compound; space group; case; theory; remark; result; experiment
rutile SnO2; -; -; rigid-ion Morse (force field); -; cell volume per atom 12.0 Å^3/atom; volume = 11.91 Å³/atom (diffraction)
La3Co; Pnma; (100) surface, 3.5 Å film; SevenNet-l3i5 (machine-learned potential); -; E_surf 0.61 J/m²; -
Sn3Ti2Se10; P-1, triclinic; Al_Sn defect (site 2 of 2), 1 in 6; LDA; doubtful: it includes the strain energy of another functional's geometry; substitution energy -1.01 eV; -
IrUSi; Pnma, orthorhombic; -; PBEsol; -; "lattice constant a 6.606 angstrom; cell length b 4.226 angstrom; lattice parameter c 7.446 angstrom"; -
Ti3ZrN2; Amm2, orthorhombic; -; BEEF-vdW; -; N(E) within ~0.4 eV of EF 0.552 states/eV per atom; -
PdRh2Nb; P4/mmm, tetragonal; Zn_Pd defect, 1 in 8; LDA; -; N(E) within ~0.4 eV of EF 0.596 states/eV per atom; -
CoScBN(100); P4/nmm, tetragonal; 9.9 Å film; PBEsol; -; E_surf 2.63 J/m²; -
LaSF; P-6m2; (11-20) surface, 4.1 Å film; HSE06; -; calculated bandgap energy 2.66 eV; bulk LaSF (tetragonal, PbFCl type, P4/nmm): optical gap = 3.0 eV (diffuse reflectance)
Ta4HfSi3(100); I4/mcm, tetragonal; 10.0 Å film; HSE12s; -; vacuum work function 4.58 eV; -
Sc2V2GeSi; P4mm; Sb substituting for Ge, 1 in 4; PBEsol; -; substitution energy 0.41 eV; -
AlZn; P4/mmm, tetragonal; Cd_Zn defect, 1 in 16; r²SCAN; -; substitution energy 0.54 eV; -
AgScAs2(101); P4/nmm, tetragonal; 10.7 Å film; HSEsol; doubtful: it includes the strain energy of another functional's geometry; E_surf 1.15 J/m²; -
Zn4CdSe4Te(010); Imm2, orthorhombic; 4.1 Å film; LDA; -; CBM depth below vacuum 3.60 eV; -
spinel Cr2HgO4; -; In_Hg defect, 1 in 4; r²SCAN; doubtful; substitution energy -1.76 eV; -
In2Po5; -; freestanding sheet; PBEsol; -; E_vac − E_VBM 4.58 eV; -
Cd3MgTe4(010); Cm, monoclinic; 11.5 Å film; HSE06; -; "average nearest-neighbor distance ⟨dNN⟩ 2.782 angstrom; film thickness t from the outermost nuclear positions 9.642 angstrom; shortest interatomic distance 2.723 angstrom"; -
SnGa2MgN4; Pm, monoclinic; neutral O_i defect, 32-atom cell, from the pure elements; SCAN; doubtful: it includes the strain energy of another functional's geometry; defect formation enthalpy ΔHf 0.47 eV; -
Ti7VSi8; Pmmm; -; PET-OMat-S (machine-learned potential); -; "Voigt–Reuss–Hill shear modulus 44.52 GPa; Hill-averaged Young's modulus 120.3 GPa; ν_VRH 0.351"; -
InSbTe2; R3m, rhombohedral; Bi_Te defect (site 1 of 2), 1 in 14; r²SCAN; -; "lattice constant a 4.343 angstrom; lattice parameter c 24.01 angstrom; mean dopant-site bond length (CN = 6) 3.194 angstrom; ΔV/V (per-atom volumes) -2.414 %"; -
NiCu3TeSe3; R3m, rhombohedral; -; MACE-MPA-0 (machine-learned potential); -; bulk modulus 23 GPa; -
AgF2; Pbcn; (010) surface, 10.6 Å film; HISS+SOC; doubtful: it includes the strain energy of another functional's geometry; E_surf 0.86 J/m²; -
Cu3Si; -; (0001)-cut slab, about 8 Å thick, with Ag for the outermost Cu; PBEsol; -; vacuum work function 4.72 eV; -
BaInBi4; F-43m; -; r²SCAN; -; ΔHf -0.30 eV/atom; -
MnK2Cl4Br2; I4/mmm, tetragonal; -; vdW-DF2; doubtful: it includes the strain energy of another functional's geometry; ΔHf -1.60 eV/atom; -
CdCaBaPAs; Cmc2_1, orthorhombic; -; LDA; -; calculated bandgap energy 0.72 eV; -
ZnAu2Hf(110); Fm-3m, cubic; 6.9 Å film; r²SCAN; -; N(E) within ~0.2 eV of EF 0.581 states/eV per atom; -
Ni2Co; -; (001)-cut slab, about 12 Å thick ({111} on the underlying cubic axes), with Cu for the outermost Ni; PBEsol; -; vacuum work function 5.09 eV; -
Pd2Te3; R-3m; (10-11) surface, 14.3 Å film; r²SCAN; -; E_surf 0.57 J/m²; -
Cd3Mg3Se4Te2; P3m1, trigonal; As_Te defect (next to 4 Cd), 1 in 8; DD-r²SCANH; doubtful; "calculated max. energy gap near EF 1.340 eV; net spin magnetisation per cell 0.000 μ_B; largest atomic spin magnetic moment 0.000 μ_B"; -
AlGa2As3(010); Cc, monoclinic; 6.9 Å film; r²SCAN; -; CBM depth below vacuum 3.68 eV; -
NbTa2VC4; I-4m2, tetragonal; -; PBEsol; -; N(E) within ~0.4 eV of EF 0.443 states/eV per atom; -
SnPd2Y(10-10); P6_3/mmc, hexagonal; 11.8 Å film; HISS; doubtful: it includes the strain energy of another functional's geometry; E_surf 1.51 J/m²; -